{"compound": "LaY3O6", "space_group": "Ia-3", "system": "temperature: 300", "method": "Boltzmann equation in PET-MAD, on a structure that the potential relaxed and DFT didn't", "mean lattice thermal conductivity at 300 K by the Boltzmann equation in a learned potential [W/(m K)]": 6.82, "lattice thermal conductivity in its best direction at 300 K by the Boltzmann equation in a learned potential [W/(m K)]": 6.82, "lattice thermal conductivity in its worst direction at 300 K by the Boltzmann equation in a learned potential [W/(m K)]": 6.82, "ratio of the best direction's lattice thermal conductivity to the worst's at 300 K by the Boltzmann equation in a learned potential": 1.00, "mean lattice thermal conductivity with one isotope of each element at 300 K by the Boltzmann equation in a learned potential [W/(m K)]": 6.83, "mean width of the phonons, as a share of their frequency, at 300 K by the Boltzmann equation in a learned potential [%]": 1.78}
{"compound": "Bi6Sb3As", "space_group": "R3m", "system": "temperature: 300", "method": "Boltzmann equation in PET-MAD, on a structure that the potential relaxed and DFT didn't", "mean lattice thermal conductivity at 300 K by the Boltzmann equation in a learned potential [W/(m K)]": 2.74, "mean lattice thermal conductivity with one isotope of each element at 300 K by the Boltzmann equation in a learned potential [W/(m K)]": 2.74, "mean width of the phonons, as a share of their frequency, at 300 K by the Boltzmann equation in a learned potential [%]": 0.86, "share of the lattice thermal conductivity that is tunnelling between modes at 300 K by the Boltzmann equation in a learned potential [%]": 3.00, "share of the heat-carrying phonons' scattering that is by four-phonon collisions at 300 K by the Boltzmann equation in a learned potential [%]": 28.8, "free path beyond which half of the heat is carried at 300 K by the Boltzmann equation in a learned potential [nm]": 25.5}
{"compound": "NaBeAs", "space_group": "P6_3/mmc, #194", "system": "temperature: 300", "method": "Boltzmann equation in PET-MAD, on a structure that the potential relaxed and DFT didn't", "mean lattice thermal conductivity at 300 K by the Boltzmann equation in a learned potential [W/(m K)]": 13.23, "lattice thermal conductivity in its best direction at 300 K by the Boltzmann equation in a learned potential [W/(m K)]": 18.13, "lattice thermal conductivity in its worst direction at 300 K by the Boltzmann equation in a learned potential [W/(m K)]": 3.42, "ratio of the best direction's lattice thermal conductivity to the worst's at 300 K by the Boltzmann equation in a learned potential": 5.31, "mean lattice thermal conductivity with one isotope of each element at 300 K by the Boltzmann equation in a learned potential [W/(m K)]": 13.23, "mean width of the phonons, as a share of their frequency, at 300 K by the Boltzmann equation in a learned potential [%]": 1.00}
{"compound": "calcium hafnium oxide (CaHfO3)", "space_group": "R-3, #148", "system": "temperature: 300", "method": "Boltzmann equation in PET-MAD, on a structure that the potential relaxed and DFT didn't", "mean lattice thermal conductivity at 300 K by the Boltzmann equation in a learned potential [W/(m K)]": 9.43, "lattice thermal conductivity in its best direction at 300 K by the Boltzmann equation in a learned potential [W/(m K)]": 10.27, "lattice thermal conductivity in its worst direction at 300 K by the Boltzmann equation in a learned potential [W/(m K)]": 7.76, "ratio of the best direction's lattice thermal conductivity to the worst's at 300 K by the Boltzmann equation in a learned potential": 1.32, "mean lattice thermal conductivity with one isotope of each element at 300 K by the Boltzmann equation in a learned potential [W/(m K)]": 9.48, "mean width of the phonons, as a share of their frequency, at 300 K by the Boltzmann equation in a learned potential [%]": 1.79}
{"compound": "tin(IV) oxide (SnO2)", "space_group": "C2/m, #12", "system": "temperature: 300", "experiment": "SnO2 (P42/mnm): thermal conductivity = 30.3 W/(m K) (ceramic, 311 K, 98% SnO2, bulk density 6.62 g/cm3)", "method": "Boltzmann equation in PET-MAD, on a structure that the potential relaxed and DFT didn't", "mean lattice thermal conductivity at 300 K by the Boltzmann equation in a learned potential [W/(m K)]": 25.05, "lattice thermal conductivity in its best direction at 300 K by the Boltzmann equation in a learned potential [W/(m K)]": 41.51, "lattice thermal conductivity in its worst direction at 300 K by the Boltzmann equation in a learned potential [W/(m K)]": 14.64, "ratio of the best direction's lattice thermal conductivity to the worst's at 300 K by the Boltzmann equation in a learned potential": 2.84, "mean lattice thermal conductivity with one isotope of each element at 300 K by the Boltzmann equation in a learned potential [W/(m K)]": 26.25, "mean width of the phonons, as a share of their frequency, at 300 K by the Boltzmann equation in a learned potential [%]": 0.70}
{"compound": "CdSnN2", "space_group": "Pna21", "system": "temperature: 300", "method": "Boltzmann equation in PET-MAD, on a structure that the potential relaxed and DFT didn't", "mean lattice thermal conductivity at 300 K by the Boltzmann equation in a learned potential [W/(m K)]": 30.92, "lattice thermal conductivity in its best direction at 300 K by the Boltzmann equation in a learned potential [W/(m K)]": 33.32, "lattice thermal conductivity in its worst direction at 300 K by the Boltzmann equation in a learned potential [W/(m K)]": 29.37, "ratio of the best direction's lattice thermal conductivity to the worst's at 300 K by the Boltzmann equation in a learned potential": 1.13, "mean lattice thermal conductivity with one isotope of each element at 300 K by the Boltzmann equation in a learned potential [W/(m K)]": 33.09, "mean width of the phonons, as a share of their frequency, at 300 K by the Boltzmann equation in a learned potential [%]": 0.49}
{"compound": "AgVO2", "space_group": "R-3m, #166", "system": "temperature: 300", "method": "Boltzmann equation in PET-OMat, on a structure that the potential relaxed and DFT didn't", "mean lattice thermal conductivity at 300 K by the Boltzmann equation in a learned potential [W/(m K)]": 21.68, "lattice thermal conductivity in its best direction at 300 K by the Boltzmann equation in a learned potential [W/(m K)]": 26.87, "lattice thermal conductivity in its worst direction at 300 K by the Boltzmann equation in a learned potential [W/(m K)]": 19.08, "ratio of the best direction's lattice thermal conductivity to the worst's at 300 K by the Boltzmann equation in a learned potential": 1.41, "mean lattice thermal conductivity with one isotope of each element at 300 K by the Boltzmann equation in a learned potential [W/(m K)]": 21.85, "mean width of the phonons, as a share of their frequency, at 300 K by the Boltzmann equation in a learned potential [%]": 1.40}
{"compound": "CoAl5B6O18", "space_group": "P-3, #147", "system": "temperature: 300", "method": "Boltzmann equation in PET-MAD, on a structure that the potential relaxed and DFT didn't", "mean lattice thermal conductivity at 300 K by the Boltzmann equation in a learned potential [W/(m K)]": 33.47, "lattice thermal conductivity in its best direction at 300 K by the Boltzmann equation in a learned potential [W/(m K)]": 34.96, "lattice thermal conductivity in its worst direction at 300 K by the Boltzmann equation in a learned potential [W/(m K)]": 30.50, "ratio of the best direction's lattice thermal conductivity to the worst's at 300 K by the Boltzmann equation in a learned potential": 1.15, "mean lattice thermal conductivity with one isotope of each element at 300 K by the Boltzmann equation in a learned potential [W/(m K)]": 33.77, "mean width of the phonons, as a share of their frequency, at 300 K by the Boltzmann equation in a learned potential [%]": 0.57}
{"compound": "magnesium germanium nitride (MgGeN2)", "space_group": "P-4m2, #115", "system": "temperature: 300", "method": "Boltzmann equation in PET-MAD, on a structure that the potential relaxed and DFT didn't", "mean lattice thermal conductivity at 300 K by the Boltzmann equation in a learned potential [W/(m K)]": 102.91, "lattice thermal conductivity in its best direction at 300 K by the Boltzmann equation in a learned potential [W/(m K)]": 113.36, "lattice thermal conductivity in its worst direction at 300 K by the Boltzmann equation in a learned potential [W/(m K)]": 82.03, "ratio of the best direction's lattice thermal conductivity to the worst's at 300 K by the Boltzmann equation in a learned potential": 1.38, "mean lattice thermal conductivity with one isotope of each element at 300 K by the Boltzmann equation in a learned potential [W/(m K)]": 125.08, "mean width of the phonons, as a share of their frequency, at 300 K by the Boltzmann equation in a learned potential [%]": 0.30}
{"compound": "YScNi2Sb2", "space_group": "P-4m2, #115", "system": "temperature: 300", "method": "Boltzmann equation in PET-MAD, on a structure that the potential relaxed and DFT didn't", "mean lattice thermal conductivity at 300 K by the Boltzmann equation in a learned potential [W/(m K)]": 7.01, "lattice thermal conductivity in its best direction at 300 K by the Boltzmann equation in a learned potential [W/(m K)]": 7.38, "lattice thermal conductivity in its worst direction at 300 K by the Boltzmann equation in a learned potential [W/(m K)]": 6.28, "ratio of the best direction's lattice thermal conductivity to the worst's at 300 K by the Boltzmann equation in a learned potential": 1.18, "mean lattice thermal conductivity with one isotope of each element at 300 K by the Boltzmann equation in a learned potential [W/(m K)]": 7.17, "mean width of the phonons, as a share of their frequency, at 300 K by the Boltzmann equation in a learned potential [%]": 0.73}
{"compound": "GaAl4As5", "space_group": "R3m", "system": "temperature: 300", "method": "Boltzmann equation in PET-MAD, on a structure that the potential relaxed and DFT didn't", "mean lattice thermal conductivity at 300 K by the Boltzmann equation in a learned potential [W/(m K)]": 43.90, "lattice thermal conductivity in its best direction at 300 K by the Boltzmann equation in a learned potential [W/(m K)]": 50.32, "lattice thermal conductivity in its worst direction at 300 K by the Boltzmann equation in a learned potential [W/(m K)]": 31.07, "ratio of the best direction's lattice thermal conductivity to the worst's at 300 K by the Boltzmann equation in a learned potential": 1.62, "mean lattice thermal conductivity with one isotope of each element at 300 K by the Boltzmann equation in a learned potential [W/(m K)]": 44.35, "mean width of the phonons, as a share of their frequency, at 300 K by the Boltzmann equation in a learned potential [%]": 0.30}
{"compound": "TlGa5Te8", "space_group": "P2, #3", "system": "temperature: 300", "method": "Boltzmann equation in PET-MAD, on a structure that the potential relaxed and DFT didn't", "mean lattice thermal conductivity at 300 K by the Boltzmann equation in a learned potential [W/(m K)]": 0.57, "lattice thermal conductivity in its best direction at 300 K by the Boltzmann equation in a learned potential [W/(m K)]": 0.81, "lattice thermal conductivity in its worst direction at 300 K by the Boltzmann equation in a learned potential [W/(m K)]": 0.11, "ratio of the best direction's lattice thermal conductivity to the worst's at 300 K by the Boltzmann equation in a learned potential": 7.48, "mean lattice thermal conductivity with one isotope of each element at 300 K by the Boltzmann equation in a learned potential [W/(m K)]": 0.58, "mean width of the phonons, as a share of their frequency, at 300 K by the Boltzmann equation in a learned potential [%]": 3.38}
{"compound": "ZnGaSi5As3", "space_group": "Imm2", "system": "temperature: 300", "method": "Boltzmann equation in PET-MAD, on a structure that the potential relaxed and DFT didn't", "mean lattice thermal conductivity at 300 K by the Boltzmann equation in a learned potential [W/(m K)]": 18.76, "lattice thermal conductivity in its best direction at 300 K by the Boltzmann equation in a learned potential [W/(m K)]": 23.38, "lattice thermal conductivity in its worst direction at 300 K by the Boltzmann equation in a learned potential [W/(m K)]": 10.00, "ratio of the best direction's lattice thermal conductivity to the worst's at 300 K by the Boltzmann equation in a learned potential": 2.34, "mean lattice thermal conductivity with one isotope of each element at 300 K by the Boltzmann equation in a learned potential [W/(m K)]": 19.29, "mean width of the phonons, as a share of their frequency, at 300 K by the Boltzmann equation in a learned potential [%]": 0.52}
{"compound": "YTa3O6", "space_group": "P-62m, #189", "system": "temperature: 300", "method": "Boltzmann equation in PET-MAD, on a structure that the potential relaxed and DFT didn't", "mean lattice thermal conductivity at 300 K by the Boltzmann equation in a learned potential [W/(m K)]": 35.32, "lattice thermal conductivity in its best direction at 300 K by the Boltzmann equation in a learned potential [W/(m K)]": 45.80, "lattice thermal conductivity in its worst direction at 300 K by the Boltzmann equation in a learned potential [W/(m K)]": 14.35, "ratio of the best direction's lattice thermal conductivity to the worst's at 300 K by the Boltzmann equation in a learned potential": 3.19, "mean lattice thermal conductivity with one isotope of each element at 300 K by the Boltzmann equation in a learned potential [W/(m K)]": 35.34, "mean width of the phonons, as a share of their frequency, at 300 K by the Boltzmann equation in a learned potential [%]": 0.45}
{"compound": "indium tribromide (InBr3)", "space_group": "R-3m, #166", "system": "temperature: 300", "method": "Boltzmann equation in PET-MAD, on a structure that the potential relaxed and DFT didn't", "mean lattice thermal conductivity at 300 K by the Boltzmann equation in a learned potential [W/(m K)]": 0.81, "lattice thermal conductivity in its best direction at 300 K by the Boltzmann equation in a learned potential [W/(m K)]": 1.34, "lattice thermal conductivity in its worst direction at 300 K by the Boltzmann equation in a learned potential [W/(m K)]": 0.55, "ratio of the best direction's lattice thermal conductivity to the worst's at 300 K by the Boltzmann equation in a learned potential": 2.46, "mean lattice thermal conductivity with one isotope of each element at 300 K by the Boltzmann equation in a learned potential [W/(m K)]": 0.81, "mean width of the phonons, as a share of their frequency, at 300 K by the Boltzmann equation in a learned potential [%]": 3.84}
{"compound": "Tl2Pb2O3", "space_group": "Pnna", "system": "temperature: 300", "method": "Boltzmann equation in PET-MAD, on a structure that the potential relaxed and DFT didn't", "mean lattice thermal conductivity at 300 K by the Boltzmann equation in a learned potential [W/(m K)]": 0.74, "lattice thermal conductivity in its best direction at 300 K by the Boltzmann equation in a learned potential [W/(m K)]": 1.02, "lattice thermal conductivity in its worst direction at 300 K by the Boltzmann equation in a learned potential [W/(m K)]": 0.58, "ratio of the best direction's lattice thermal conductivity to the worst's at 300 K by the Boltzmann equation in a learned potential": 1.77, "mean lattice thermal conductivity with one isotope of each element at 300 K by the Boltzmann equation in a learned potential [W/(m K)]": 0.74, "mean width of the phonons, as a share of their frequency, at 300 K by the Boltzmann equation in a learned potential [%]": 7.17}
{"compound": "CsNaZn3O4", "space_group": "P2_1/c, #14", "system": "temperature: 300", "method": "Boltzmann equation in PET-MAD, on a structure that the potential relaxed and DFT didn't", "mean lattice thermal conductivity at 300 K by the Boltzmann equation in a learned potential [W/(m K)]": 1.25, "lattice thermal conductivity in its best direction at 300 K by the Boltzmann equation in a learned potential [W/(m K)]": 1.29, "lattice thermal conductivity in its worst direction at 300 K by the Boltzmann equation in a learned potential [W/(m K)]": 1.22, "ratio of the best direction's lattice thermal conductivity to the worst's at 300 K by the Boltzmann equation in a learned potential": 1.06, "mean lattice thermal conductivity with one isotope of each element at 300 K by the Boltzmann equation in a learned potential [W/(m K)]": 1.25, "mean width of the phonons, as a share of their frequency, at 300 K by the Boltzmann equation in a learned potential [%]": 3.88}
{"compound": "Rb3NaCaW3O12", "space_group": "Ia-3, #206", "system": "temperature: 300", "method": "Boltzmann equation in PET-MAD, on a structure that the potential relaxed and DFT didn't", "mean lattice thermal conductivity at 300 K by the Boltzmann equation in a learned potential [W/(m K)]": 0.89, "lattice thermal conductivity in its best direction at 300 K by the Boltzmann equation in a learned potential [W/(m K)]": 0.89, "lattice thermal conductivity in its worst direction at 300 K by the Boltzmann equation in a learned potential [W/(m K)]": 0.89, "ratio of the best direction's lattice thermal conductivity to the worst's at 300 K by the Boltzmann equation in a learned potential": 1.00, "mean lattice thermal conductivity with one isotope of each element at 300 K by the Boltzmann equation in a learned potential [W/(m K)]": 0.89, "mean width of the phonons, as a share of their frequency, at 300 K by the Boltzmann equation in a learned potential [%]": 4.60}
{"compound": "ScCuZnP2", "space_group": "P3m1", "system": "temperature: 300", "method": "Boltzmann equation in PET-MAD, on a structure that the potential relaxed and DFT didn't", "mean lattice thermal conductivity at 300 K by the Boltzmann equation in a learned potential [W/(m K)]": 3.58, "lattice thermal conductivity in its best direction at 300 K by the Boltzmann equation in a learned potential [W/(m K)]": 3.90, "lattice thermal conductivity in its worst direction at 300 K by the Boltzmann equation in a learned potential [W/(m K)]": 2.94, "ratio of the best direction's lattice thermal conductivity to the worst's at 300 K by the Boltzmann equation in a learned potential": 1.33, "mean lattice thermal conductivity with one isotope of each element at 300 K by the Boltzmann equation in a learned potential [W/(m K)]": 3.62, "mean width of the phonons, as a share of their frequency, at 300 K by the Boltzmann equation in a learned potential [%]": 2.63}
{"compound": "Ba5Ta4O15", "space_group": "P-3m1, #164", "system": "temperature: 300", "method": "Boltzmann equation in PET-MAD, on a structure that the potential relaxed and DFT didn't", "mean lattice thermal conductivity at 300 K by the Boltzmann equation in a learned potential [W/(m K)]": 3.62, "lattice thermal conductivity in its best direction at 300 K by the Boltzmann equation in a learned potential [W/(m K)]": 4.12, "lattice thermal conductivity in its worst direction at 300 K by the Boltzmann equation in a learned potential [W/(m K)]": 2.62, "ratio of the best direction's lattice thermal conductivity to the worst's at 300 K by the Boltzmann equation in a learned potential": 1.57, "mean lattice thermal conductivity with one isotope of each element at 300 K by the Boltzmann equation in a learned potential [W/(m K)]": 3.69, "mean width of the phonons, as a share of their frequency, at 300 K by the Boltzmann equation in a learned potential [%]": 1.92}
{"compound": "lithium niobite (LiNbO2)", "space_group": "P6_3/mmc, #194", "system": "temperature: 300", "method": "Boltzmann equation in PET-MAD, on a structure that the potential relaxed and DFT didn't", "mean lattice thermal conductivity at 300 K by the Boltzmann equation in a learned potential [W/(m K)]": 13.16, "lattice thermal conductivity in its best direction at 300 K by the Boltzmann equation in a learned potential [W/(m K)]": 17.51, "lattice thermal conductivity in its worst direction at 300 K by the Boltzmann equation in a learned potential [W/(m K)]": 4.47, "ratio of the best direction's lattice thermal conductivity to the worst's at 300 K by the Boltzmann equation in a learned potential": 3.91, "mean lattice thermal conductivity with one isotope of each element at 300 K by the Boltzmann equation in a learned potential [W/(m K)]": 13.25, "mean width of the phonons, as a share of their frequency, at 300 K by the Boltzmann equation in a learned potential [%]": 2.33}
{"compound": "potassium orthostannate (K4SnO4)", "space_group": "C2/c, #15", "system": "temperature: 300", "method": "Boltzmann equation in PET-MAD, on a structure that the potential relaxed and DFT didn't", "mean lattice thermal conductivity at 300 K by the Boltzmann equation in a learned potential [W/(m K)]": 1.12, "lattice thermal conductivity in its best direction at 300 K by the Boltzmann equation in a learned potential [W/(m K)]": 1.17, "lattice thermal conductivity in its worst direction at 300 K by the Boltzmann equation in a learned potential [W/(m K)]": 1.05, "ratio of the best direction's lattice thermal conductivity to the worst's at 300 K by the Boltzmann equation in a learned potential": 1.12, "mean lattice thermal conductivity with one isotope of each element at 300 K by the Boltzmann equation in a learned potential [W/(m K)]": 1.13, "mean width of the phonons, as a share of their frequency, at 300 K by the Boltzmann equation in a learned potential [%]": 6.30}
{"compound": "CdInAlSiSb4", "space_group": "I-4, #82", "system": "temperature: 300", "method": "Boltzmann equation in PET-MAD, on a structure that the potential relaxed and DFT didn't", "mean lattice thermal conductivity at 300 K by the Boltzmann equation in a learned potential [W/(m K)]": 9.49, "lattice thermal conductivity in its best direction at 300 K by the Boltzmann equation in a learned potential [W/(m K)]": 10.06, "lattice thermal conductivity in its worst direction at 300 K by the Boltzmann equation in a learned potential [W/(m K)]": 8.35, "ratio of the best direction's lattice thermal conductivity to the worst's at 300 K by the Boltzmann equation in a learned potential": 1.20, "mean lattice thermal conductivity with one isotope of each element at 300 K by the Boltzmann equation in a learned potential [W/(m K)]": 9.60, "mean width of the phonons, as a share of their frequency, at 300 K by the Boltzmann equation in a learned potential [%]": 0.68}
{"compound": "ZnAl2Sb2Te", "space_group": "Cmc2_1, #36", "system": "temperature: 300", "method": "Boltzmann equation in PET-MAD, on a structure that the potential relaxed and DFT didn't", "mean lattice thermal conductivity at 300 K by the Boltzmann equation in a learned potential [W/(m K)]": 14.05, "lattice thermal conductivity in its best direction at 300 K by the Boltzmann equation in a learned potential [W/(m K)]": 14.92, "lattice thermal conductivity in its worst direction at 300 K by the Boltzmann equation in a learned potential [W/(m K)]": 13.49, "ratio of the best direction's lattice thermal conductivity to the worst's at 300 K by the Boltzmann equation in a learned potential": 1.11, "mean lattice thermal conductivity with one isotope of each element at 300 K by the Boltzmann equation in a learned potential [W/(m K)]": 14.51, "mean width of the phonons, as a share of their frequency, at 300 K by the Boltzmann equation in a learned potential [%]": 1.01}
{"compound": "lithium metagallate (LiGaO2)", "space_group": "I-42d, #122", "system": "temperature: 300", "experiment": "LiGaO2 (Pna21): thermal conductivity = 17 W/(m K) (single crystal, 295 K, 3-omega)", "method": "Boltzmann equation in PET-MAD, on a structure that the potential relaxed and DFT didn't", "mean lattice thermal conductivity at 300 K by the Boltzmann equation in a learned potential [W/(m K)]": 21.29, "lattice thermal conductivity in its best direction at 300 K by the Boltzmann equation in a learned potential [W/(m K)]": 26.56, "lattice thermal conductivity in its worst direction at 300 K by the Boltzmann equation in a learned potential [W/(m K)]": 18.66, "ratio of the best direction's lattice thermal conductivity to the worst's at 300 K by the Boltzmann equation in a learned potential": 1.42, "mean lattice thermal conductivity with one isotope of each element at 300 K by the Boltzmann equation in a learned potential [W/(m K)]": 21.81, "mean width of the phonons, as a share of their frequency, at 300 K by the Boltzmann equation in a learned potential [%]": 0.86}
{"compound": "NaAlGe2O6", "space_group": "P-31m, #162", "system": "temperature: 300", "method": "Boltzmann equation in PET-MAD, on a structure that the potential relaxed and DFT didn't", "mean lattice thermal conductivity at 300 K by the Boltzmann equation in a learned potential [W/(m K)]": 6.84, "lattice thermal conductivity in its best direction at 300 K by the Boltzmann equation in a learned potential [W/(m K)]": 9.40, "lattice thermal conductivity in its worst direction at 300 K by the Boltzmann equation in a learned potential [W/(m K)]": 1.73, "ratio of the best direction's lattice thermal conductivity to the worst's at 300 K by the Boltzmann equation in a learned potential": 5.43, "mean lattice thermal conductivity with one isotope of each element at 300 K by the Boltzmann equation in a learned potential [W/(m K)]": 6.98, "mean width of the phonons, as a share of their frequency, at 300 K by the Boltzmann equation in a learned potential [%]": 3.60}
{"compound": "BeSiF6", "space_group": "R-3, #148", "system": "temperature: 300", "method": "Boltzmann equation in PET-MAD, on a structure that the potential relaxed and DFT didn't", "mean lattice thermal conductivity at 300 K by the Boltzmann equation in a learned potential [W/(m K)]": 5.01, "lattice thermal conductivity in its best direction at 300 K by the Boltzmann equation in a learned potential [W/(m K)]": 6.08, "lattice thermal conductivity in its worst direction at 300 K by the Boltzmann equation in a learned potential [W/(m K)]": 4.48, "ratio of the best direction's lattice thermal conductivity to the worst's at 300 K by the Boltzmann equation in a learned potential": 1.36, "mean lattice thermal conductivity with one isotope of each element at 300 K by the Boltzmann equation in a learned potential [W/(m K)]": 5.02, "mean width of the phonons, as a share of their frequency, at 300 K by the Boltzmann equation in a learned potential [%]": 6.26}
{"compound": "Cs2Hg2CdSe4", "space_group": "Ibam, #72", "system": "temperature: 300", "method": "Boltzmann equation in PET-MAD, on a structure that the potential relaxed and DFT didn't", "mean lattice thermal conductivity at 300 K by the Boltzmann equation in a learned potential [W/(m K)]": 0.38, "lattice thermal conductivity in its best direction at 300 K by the Boltzmann equation in a learned potential [W/(m K)]": 0.42, "lattice thermal conductivity in its worst direction at 300 K by the Boltzmann equation in a learned potential [W/(m K)]": 0.35, "ratio of the best direction's lattice thermal conductivity to the worst's at 300 K by the Boltzmann equation in a learned potential": 1.20, "mean lattice thermal conductivity with one isotope of each element at 300 K by the Boltzmann equation in a learned potential [W/(m K)]": 0.39, "mean width of the phonons, as a share of their frequency, at 300 K by the Boltzmann equation in a learned potential [%]": 5.37}
{"compound": "Ba4ZrSbN3", "space_group": "P21/c", "system": "temperature: 300", "method": "Boltzmann equation in PET-MAD, on a structure that the potential relaxed and DFT didn't", "mean lattice thermal conductivity at 300 K by the Boltzmann equation in a learned potential [W/(m K)]": 0.74, "lattice thermal conductivity in its best direction at 300 K by the Boltzmann equation in a learned potential [W/(m K)]": 0.92, "lattice thermal conductivity in its worst direction at 300 K by the Boltzmann equation in a learned potential [W/(m K)]": 0.60, "ratio of the best direction's lattice thermal conductivity to the worst's at 300 K by the Boltzmann equation in a learned potential": 1.53, "mean lattice thermal conductivity with one isotope of each element at 300 K by the Boltzmann equation in a learned potential [W/(m K)]": 0.74, "mean width of the phonons, as a share of their frequency, at 300 K by the Boltzmann equation in a learned potential [%]": 4.68}
{"compound": "chromous sulfide (CrS)", "space_group": "P4_2/mmc, #131", "system": "temperature: 300", "method": "Boltzmann equation in PET-OMat, on a structure that the potential relaxed and DFT didn't", "mean lattice thermal conductivity at 300 K by the Boltzmann equation in a learned potential [W/(m K)]": 17.98, "lattice thermal conductivity in its best direction at 300 K by the Boltzmann equation in a learned potential [W/(m K)]": 21.48, "lattice thermal conductivity in its worst direction at 300 K by the Boltzmann equation in a learned potential [W/(m K)]": 10.97, "ratio of the best direction's lattice thermal conductivity to the worst's at 300 K by the Boltzmann equation in a learned potential": 1.96, "mean lattice thermal conductivity with one isotope of each element at 300 K by the Boltzmann equation in a learned potential [W/(m K)]": 18.19, "mean width of the phonons, as a share of their frequency, at 300 K by the Boltzmann equation in a learned potential [%]": 0.86}
{"compound": "CuCd2GaS4", "space_group": "I-42m, #121", "system": "temperature: 300", "method": "Boltzmann equation in PET-MAD, on a structure that the potential relaxed and DFT didn't", "mean lattice thermal conductivity at 300 K by the Boltzmann equation in a learned potential [W/(m K)]": 4.81, "lattice thermal conductivity in its best direction at 300 K by the Boltzmann equation in a learned potential [W/(m K)]": 4.85, "lattice thermal conductivity in its worst direction at 300 K by the Boltzmann equation in a learned potential [W/(m K)]": 4.79, "ratio of the best direction's lattice thermal conductivity to the worst's at 300 K by the Boltzmann equation in a learned potential": 1.01, "mean lattice thermal conductivity with one isotope of each element at 300 K by the Boltzmann equation in a learned potential [W/(m K)]": 4.89, "mean width of the phonons, as a share of their frequency, at 300 K by the Boltzmann equation in a learned potential [%]": 2.90}
{"compound": "MgHf3TiTaCo5Sb6", "space_group": "P3m1", "system": "temperature: 300", "method": "Boltzmann equation in PET-MAD, on a structure that the potential relaxed and DFT didn't", "mean lattice thermal conductivity at 300 K by the Boltzmann equation in a learned potential [W/(m K)]": 4.87, "lattice thermal conductivity in its best direction at 300 K by the Boltzmann equation in a learned potential [W/(m K)]": 6.39, "lattice thermal conductivity in its worst direction at 300 K by the Boltzmann equation in a learned potential [W/(m K)]": 1.83, "ratio of the best direction's lattice thermal conductivity to the worst's at 300 K by the Boltzmann equation in a learned potential": 3.49, "mean lattice thermal conductivity with one isotope of each element at 300 K by the Boltzmann equation in a learned potential [W/(m K)]": 4.89, "mean width of the phonons, as a share of their frequency, at 300 K by the Boltzmann equation in a learned potential [%]": 0.83}